DFT results

Si3PS (space group C2/m, No. 12); r2SCAN+rVV10; volume per atom 21.1 Å³/atom
Sr3Tm2Si5 (space group P2_1/m, No. 11); r2SCAN meta-GGA; volume per atom 24.4 Å³/atom
AuGeN (space group P2_1/m, No. 11); r2SCAN meta-GGA; volume per atom 15.6 Å³/atom
Cu2In2O5 (space group P2_12_12, No. 18); r2SCAN+U; volume per atom 12.0 Å³/atom; vs experiment: Cu2In2O5 (Pna21): volume = 11.85 Å³/atom (diffraction)
VCr3Ni3 (space group Pm, No. 6), no spin; r2SCAN meta-GGA; volume per atom 11.1 Å³/atom
AsTeO4Br (space group P-1, No. 2); r2SCAN+rVV10; volume per atom 16.9 Å³/atom
CuFeNbO6 (space group P4_2nm, No. 102); r2SCAN+U; volume per atom 10.5 Å³/atom
W3C2 (space group P6_3/mcm, No. 193); r2SCAN meta-GGA; volume per atom 11.7 Å³/atom